Within DFT (LDA), YScInN$_3$ (P3m1, no. 156) is found to have an elastic stiffness constant C$_{33}$ of 359.1 GPa and an elastic stiffness constant C$_{44}$ of 95.06 GPa.
wurtzite cadmium telluride was studied in DFT (r2SCAN), where its elastic stiffness constant C$_{33}$ equals 69.02 GPa, its elastic stiffness constant C$_{44}$ equals 11.43 GPa, its ν (Hill average) equals 0.347, its speed of sound (longitudinal, polycrystalline) equals 3.219 km s⁻¹, its polycrystalline shear wave velocity equals 1.556 km s⁻¹ and its Debye temperature Θ$_D$ from the average sound velocity equals 158.7 K. Experiment gives CdTe (F-43m) a Poisson's ratio of 0.4, a longitudinal speed of sound of 3.08 km/s and a Debye temperature of 164 K (from elastic constants). Experiment gives CdTe (zincblende, F-43m) a transverse speed of sound of 1.7 km/s (300 K).
YSc2GaN4 (R-3m) (on the lattice of YSc2InN4) was studied in DFT (PBEsol), where its elastic stiffness constant C$_{33}$ equals 335.3 GPa, its elastic stiffness constant C$_{44}$ equals 56.53 GPa, its ν (Hill average) equals 0.357, its speed of sound (longitudinal, polycrystalline) equals 6.381 km s⁻¹, its polycrystalline shear wave velocity equals 3.010 km s⁻¹ and its Debye temperature Θ$_D$ from the average sound velocity equals 436.8 K.
hexagonal gallium nitride was studied in DFT (PBEsol), where its elastic stiffness constant C$_{33}$ equals 383.2 GPa, its elastic stiffness constant C$_{44}$ equals 92.19 GPa, its ν (Hill average) equals 0.259, its empirical-model Hv equals 16.34 GPa, its speed of sound (longitudinal, polycrystalline) equals 7.377 km s⁻¹ and its polycrystalline shear wave velocity equals 4.205 km s⁻¹. In the lab, it shows a C33 of 398 GPa (wurtzite), a C44 of 105 GPa (wurtzite, single crystal, bulk), a Poisson's ratio of 0.255 (isotropic average of measured elastic constants), a microindentation hardness of 10.2 GPa (wurtzite), a longitudinal speed of sound of 7.799 km/s (single crystal, average of measured single-crystal elastic constants) and a transverse speed of sound of 4.444 km/s (single crystal, average of measured single-crystal elastic constants).
Within DFT (PBE), lonsdaleite (C) (P63/mmc) is found to have an elastic stiffness constant C$_{33}$ of 1288 GPa, an elastic stiffness constant C$_{44}$ of 458.6 GPa, a ν (Hill average) of 0.069, an empirical-model Hv of 79.05 GPa, a speed of sound (longitudinal, polycrystalline) of 18.00 km s⁻¹ and a polycrystalline shear wave velocity of 12.24 km s⁻¹. In the lab, C (cubic, Fd-3m) shows a Poisson's ratio of 0.0704 (298 K). In the lab, C (diamond, Fd-3m) shows a Vickers hardness of 10000 kgf/mm² (CVD diamond), a longitudinal speed of sound of 17.5 km/s and a transverse speed of sound of 12300 m/s.
wurtzite magnesium oxide (P6$_3$mc, no. 186) was studied in DFT (PBEsol), where its elastic stiffness constant C$_{33}$ equals 105.1 GPa, its elastic stiffness constant C$_{44}$ equals 61.58 GPa, its ν (Hill average) equals 0.339, its speed of sound (longitudinal, polycrystalline) equals 7.716 km s⁻¹, its polycrystalline shear wave velocity equals 3.811 km s⁻¹ and its Debye temperature Θ$_D$ from the average sound velocity equals 559.0 K. When MgO (Fm-3m) is measured, the Poisson's ratio is 0.18 (298 K), the longitudinal speed of sound is 9.771 km/s (polycrystal, 99.95% dense, 295 K, ultrasonic interferometry), the transverse speed of sound is 6.05 km/s (Voigt-Reuss-Hill average of measured elastic constants) and the Debye temperature is 940 K.
Within vdW-DF-cx, BaAlSiH (P3m1, no. 156) is found to have an elastic stiffness constant C$_{33}$ of 63.58 GPa, an elastic stiffness constant C$_{44}$ of 44.37 GPa, a ν (Hill average) of 0.186, a speed of sound (longitudinal, polycrystalline) of 5.227 km s⁻¹, a polycrystalline shear wave velocity of 3.246 km s⁻¹ and a Debye temperature Θ$_D$ from the average sound velocity of 387.8 K.
Within DFT (LDA), ordered In$_{0.5}$Ga$_{0.5}$Se (R3m, no. 160) is found to have an elastic stiffness constant C$_{33}$ of 40.54 GPa, an elastic stiffness constant C$_{44}$ of 12.15 GPa and a ν (Hill average) of 0.271.
Y$_4$Se$_3$ (R-3m, no. 166) was studied in DFT (r2SCAN), where its elastic stiffness constant C$_{33}$ equals 112.2 GPa, its elastic stiffness constant C$_{44}$ equals 47.31 GPa, its ν (Hill average) equals 0.272, its speed of sound (longitudinal, polycrystalline) equals 4.740 km s⁻¹, its polycrystalline shear wave velocity equals 2.655 km s⁻¹ and its Debye temperature Θ$_D$ from the average sound velocity equals 297.3 K.
Within GFN1-xTB (tight binding), ordered WS$_{0.5}$Se$_{1.5}$ (P-3m1, no. 164) is found to have an elastic stiffness constant C$_{33}$ of 81.48 GPa, an elastic stiffness constant C$_{44}$ of 15.78 GPa and a ν (Hill average) of 0.219.
Ba2S3 (I41md) was studied in PBE+D3, where its elastic stiffness constant C$_{33}$ equals 74.96 GPa, its elastic stiffness constant C$_{44}$ equals 8.49 GPa, its ν (Hill average) equals 0.320, its speed of sound (longitudinal, polycrystalline) equals 3.594 km s⁻¹, its polycrystalline shear wave velocity equals 1.849 km s⁻¹ and its Debye temperature Θ$_D$ from the average sound velocity equals 199.6 K.
ordered TiS$_{0.5}$Se$_{1.5}$ (P3m1, no. 156) was studied in PBE+D3(BJ), where its elastic stiffness constant C$_{33}$ equals 56.25 GPa and its elastic stiffness constant C$_{44}$ equals 21.11 GPa.
Within DFT (PBE), α-cristobalite-like CO2 (P41212) is found to have an elastic stiffness constant C$_{33}$ of 211.7 GPa, an elastic stiffness constant C$_{44}$ of 186.3 GPa, a ν (Hill average) of 0.109, a speed of sound (longitudinal, polycrystalline) of 9.873 km s⁻¹, a polycrystalline shear wave velocity of 6.541 km s⁻¹ and a Debye temperature Θ$_D$ from the average sound velocity of 1073 K. Experiment gives CO2 (Pa-3) a Poisson's ratio of 0.26 (80 K), a longitudinal speed of sound of 2.9 km/s (80 K, sound velocity measurement by Yamashita and Kato) and a transverse speed of sound of 1.65 km/s (80 K, sound velocity measurement by Yamashita and Kato). Experiment gives CO2 (solid, Pa-3) a Debye temperature of 140 K (calorimetric, from low-temperature heat capacity).
Within DFT (PBE), ordered CdSe$_{0.5}$Te$_{0.5}$ (P-4m2, no. 115) is found to have an elastic stiffness constant C$_{33}$ of 49.94 GPa, an elastic stiffness constant C$_{44}$ of 18.51 GPa, a ν (Hill average) of 0.342, a speed of sound (longitudinal, polycrystalline) of 3.269 km s⁻¹, a polycrystalline shear wave velocity of 1.601 km s⁻¹ and a Debye temperature Θ$_D$ from the average sound velocity of 166.3 K.
ordered Sn$_{0.2}$Ge$_{0.8}$S$_{0.4}$Se$_{0.6}$ (R3m, no. 160) was studied in DFT (PBE), where its elastic stiffness constant C$_{33}$ equals 34.09 GPa, its elastic stiffness constant C$_{44}$ equals 25.50 GPa, its ν (Hill average) equals 0.241, its speed of sound (longitudinal, polycrystalline) equals 3.623 km s⁻¹, its polycrystalline shear wave velocity equals 2.116 km s⁻¹ and its Debye temperature Θ$_D$ from the average sound velocity equals 243.1 K.
ordered Cd$_{0.5}$Zn$_{0.5}$S (P3m1, no. 156) was studied in DFT (PBEsol), where its elastic stiffness constant C$_{33}$ equals 127.1 GPa and its elastic stiffness constant C$_{44}$ equals 19.83 GPa.
Ba$_3$In$_2$O$_5$F$_2$ (I4/mmm, no. 139) was studied in DFT (PBEsol), where its elastic stiffness constant C$_{33}$ equals 129.8 GPa, its elastic stiffness constant C$_{44}$ equals 30.35 GPa, its ν (Hill average) equals 0.330, its speed of sound (longitudinal, polycrystalline) equals 4.777 km s⁻¹, its polycrystalline shear wave velocity equals 2.406 km s⁻¹ and its Debye temperature Θ$_D$ from the average sound velocity equals 315.8 K.
ZrO2 (P42/nmc) was studied in DFT (PBEsol), where its elastic stiffness constant C$_{33}$ equals 311.6 GPa, its elastic stiffness constant C$_{44}$ equals 34.26 GPa, its ν (Hill average) equals 0.322, its speed of sound (longitudinal, polycrystalline) equals 6.906 km s⁻¹, its polycrystalline shear wave velocity equals 3.538 km s⁻¹ and its Debye temperature Θ$_D$ from the average sound velocity equals 528.9 K. In the lab, it shows a Poisson's ratio of 0.31 (tetragonal, TZP ceramic). In the lab, ZrO2 (phase not stated) shows a longitudinal speed of sound of 7020 m/s (ceramic, sample density 5.70 g/cm3) and a transverse speed of sound of 3660 m/s (ceramic, sample density 5.70 g/cm3).
NaAsSe$_2$ (R-3m, no. 166) was studied in PBE+D3(BJ), where its elastic stiffness constant C$_{33}$ equals 69.10 GPa, its elastic stiffness constant C$_{44}$ equals 30.54 GPa, its ν (Hill average) equals 0.238, its speed of sound (longitudinal, polycrystalline) equals 4.281 km s⁻¹, its polycrystalline shear wave velocity equals 2.511 km s⁻¹ and its Debye temperature Θ$_D$ from the average sound velocity equals 294.0 K.
Within DFT (PBEsol), La$_2$Sb (I4/mmm, no. 139) is found to have an elastic stiffness constant C$_{33}$ of 116.3 GPa, an elastic stiffness constant C$_{44}$ of 25.65 GPa, a ν (Hill average) of 0.270, a speed of sound (longitudinal, polycrystalline) of 3.736 km s⁻¹, a polycrystalline shear wave velocity of 2.097 km s⁻¹ and a Debye temperature Θ$_D$ from the average sound velocity of 220.4 K.
YSc$_4$N$_5$ (I4/mmm, no. 139) was studied in DFT (PBEsol), where its elastic stiffness constant C$_{33}$ equals 405.4 GPa, its elastic stiffness constant C$_{44}$ equals 155.2 GPa, its ν (Hill average) equals 0.194, its speed of sound (longitudinal, polycrystalline) equals 9.208 km s⁻¹, its polycrystalline shear wave velocity equals 5.673 km s⁻¹ and its Debye temperature Θ$_D$ from the average sound velocity equals 817.4 K.
Mg5ZnO6 (P4/mmm) was studied in PBE+U+D3(BJ), where its elastic stiffness constant C$_{33}$ equals 293.2 GPa and its elastic stiffness constant C$_{44}$ equals 133.0 GPa.
cadmium chloride (CdCl$_2$) (R-3m, no. 166) was studied in rVV10, where its elastic stiffness constant C$_{33}$ equals 27.57 GPa and its elastic stiffness constant C$_{44}$ equals 7.24 GPa.
Within r²SCAN+D3(BJ), CuAu-ordered GaP$_{0.5}$As$_{0.5}$ is found to have an elastic stiffness constant C$_{33}$ of 111.2 GPa, an elastic stiffness constant C$_{44}$ of 69.10 GPa, a ν (Hill average) of 0.229, an empirical-model Hv of 8.032 GPa, a speed of sound (longitudinal, polycrystalline) of 5.610 km s⁻¹ and a polycrystalline shear wave velocity of 3.328 km s⁻¹.